Calculations on InAuGeS4 (I-4, #82) with r2SCAN (remark: doubtful) yield a hole mass (harmonic mean over directions) of 0.710 m_e.
Calculations on PdNiMgSrSi2 (P2/c, #13) (superlattice period 2 + 2) with PBEsol yield a calculated band gap of 0.00 eV.
With r2SCAN, we obtain for ordered CuAsSe0.5S0.5 (P21/c, #14) (superlattice period 2 + 2) a volume of 20.3 Å³/atom.
With HSE06, we obtain for In6AuAgLa2 (P4mm, #99) (superlattice period 1 + 1) a volume of 25.6 Å³/atom.
Calculations on ordered TiSe0.5S0.5 (P-6m2, #187) (superlattice period 1 + 1) with PBEsol yield a density of states within about 0.4 eV of the Fermi level of 0.348 states/eV per atom.
With r2SCAN, we obtain for CuTaTi (P4/nmm, #129) a density of 10.46 g/cm³, a mean distance to the nearest neighbour of 2.687 Å, a lattice constant a of 3.203 Å, a lattice constant c of 9.048 Å and a mean distance from Ta to its 14 nearest neighbours of 2.976 Å.
Calculations on AgCuBa2Sb2 (P-3m1, #164) (superlattice period 2 + 2) with PET-OMat-S (machine-learned potential) yield a formation energy of -0.71 eV/atom.
Calculations on Hf2Sn (I4/mcm) with r2SCAN yield a volume of 22.0 Å³/atom.
Calculations on Nb3Ti3Si2 (Pmm2, #25) (superlattice period 1 + 1) with PBEsol yield a formation energy of -0.38 eV/atom.
Calculations on a sheet of GaSe (two layers, turned 180°, Se over Se) with r²SCAN+D3(BJ) yield a binding energy of the two layers of 0.164 J/m².
Calculations on BaAuSi (P-6m2) with MS-PBEl yield a calculated band gap of 0.00 eV.
Calculations on NbRu2Zn (P4/mmm) with PET-MAD-S 1.6 (machine-learned potential) yield a bulk modulus of 204 GPa.
With r2SCAN, we obtain for Hg2OTe (I-42d, #122) a formation energy of -0.16 eV/atom.
Calculations on VGe2 (I4/mmm) with PET-MAD-S 1.6 (machine-learned potential) yield a volume of 14.3 Å³/atom.
Calculations on Co3Nb2Ge (P63/mmc, #194) with r2SCAN yield a density of 9.321 g/cm³, a mean distance to the nearest neighbour of 2.483 Å, a lattice constant a of 4.855 Å, a lattice constant c of 7.598 Å and a mean distance from Ge to its 6 nearest neighbours of 2.387 Å.
With r2SCAN, we obtain for sodium titanium disulfide (NaTiS2) (P-3m1, #164) a lattice constant a of 3.511 Å, a lattice constant c of 6.782 Å, a density of 3.095 g/cm³, a mean distance to the nearest neighbour of 2.567 Å and a mean distance from Na to its 6 nearest neighbours of 2.818 Å.
With r2SCAN, we obtain for Cd2K2TlRbO4 (P4mm, #99) (superlattice period 2 + 2) a formation energy of -1.07 eV/atom.
Calculations on BiRhS (P213, #198) with r2SCAN yield a hole mass (harmonic mean over directions) of 0.385 m_e.
Calculations on Sn2Ag3Cu3 (Pmm2, #25) (superlattice period 1 + 1) with AM05 yield a density of states within about 0.4 eV of the Fermi level of 0.269 states/eV per atom.
Calculations on wurtzite gallium arsenide with GFN1-xTB (tight binding) yield a volume of 24.1 Å³/atom. Measurements on GaAs (F-43m) find a volume of 22.59 Å³/atom (diffraction).
Calculations on ordered Zr2Si0.5Ge0.5 (P4/mbm, #127) (superlattice period 2 + 2) with PBEsol yield a volume of 19.1 Å³/atom.
Calculations on Ni2Nb (Fd-3m, #227) with HSE06 (remark: doubtful: it includes the strain energy of another functional's geometry) yield a formation energy of 0.00 eV/atom.
Calculations on ordered HfAuIn0.5Ga0.5 (R3m, #160) (superlattice period 2 + 2) with LDA yield a calculated band gap of 0.43 eV.
Calculations on a sheet of Te2As2S with HSE06+D3 yield a lattice constant a of 3.867 Å, a mean distance to the nearest neighbour of 2.735 Å and a height between the outermost atoms of 6.343 Å.
Calculations on InNiCoCd (F-43m, #216) with OFR2 (remark: not the ground state) yield a volume of 14.7 Å³/atom.
Calculations on CdAg2AuSc4 (R-3m, #166) with r²SCAN+D3(BJ) yield a density of states within about 0.4 eV of the Fermi level of 0.785 states/eV per atom.
Calculations on RuMnAs4 (P2/m, #10) with PBEsol yield a density of states within about 0.4 eV of the Fermi level of 0.378 states/eV per atom, a spin polarisation near the Fermi level of -56.94 % and a largest spin moment on one atom of 1.090 μB.
Calculations on PdZrHfMg (P4mm, #99) with r2SCAN yield a volume of 19.9 Å³/atom.
Calculations on a 2D slab of PbAt2 with HISS+SOC yield an electron affinity of 4.42 eV.
With PBEsol+SOC, we obtain for PtGaNb6 (Pm-3, #200) a calculated band gap of 0.00 eV.
With AM05, we obtain for CoCeSiH (P4/nmm, #129) (remark: doubtful: it includes the strain energy of another functional's geometry) a formation energy of -0.71 eV/atom.
Calculations on ordered Fe2TiSi0.5Ge0.5 (P4/mmm, #123) (superlattice period 3 + 3) with PET-OMat-S+D3(BJ) (machine-learned potential) yield a volume of 11.4 Å³/atom.